We ran LDA on ZrTiTa2Si2 (space group Amm2, No. 38) and found that its volume is 16.2 Å³/atom.
We ran PBEsol on BiAlPAs (space group P3m1) and found that its volume is 27.0 Å³/atom.
When Sc2GaAlN4 (space group P3m1, No. 156) ((0001) biaxial strain, ε = -0.8%) is calculated with CHGNet 0.3.0 (machine-learned potential), the volume is 12.7 Å³/atom.
We ran MACE-MPA-0 (machine-learned potential) on ReCoCuPb (space group F-43m) and found that its volume is 15.1 Å³/atom.
Experiment gives unstrained PbGeO3 (R-3) a volume of 17.08 Å³/atom (293 K, diffraction). We ran SCAN on PbGeO3 (space group Pm-3m) (-1% uniaxial strain along [001]) and found that its volume is 11.2 Å³/atom.
We ran PET-MAD-S 1.6 (machine-learned potential) on PtNi3Si4 (space group R3, No. 146) and found that its volume is 12.1 Å³/atom.
When Li2NiTiS4 (space group P2/m, No. 10) (uniaxial strain ∥ [001]: -2%) is calculated with PBEsol, the volume is 15.0 Å³/atom.
We ran MACE-MPA-0 (machine-learned potential) on Fe3Co3Pt2 (space group Pmmm) and found that its volume is 12.7 Å³/atom.
We ran PBEsol on ScTaO4 (space group Cmc21, No. 36) and found that its volume is 12.6 Å³/atom.
We ran PET-MAD-S 1.6 (machine-learned potential) on GaAlN2 (space group P3m1, No. 156) ((0001) biaxial strain, ε = -1%) and found that its volume is 10.7 Å³/atom.
When Ba2PbSnO6 (space group P4/mmm, No. 123) is calculated with MACE-MPA-0 (machine-learned potential), the volume is 15.6 Å³/atom.
When CaS (Fm-3m) is measured, the volume is 23.03 Å³/atom (diffraction). When rock-salt CaS is calculated with PBEsol, the volume is 22.3 Å³/atom.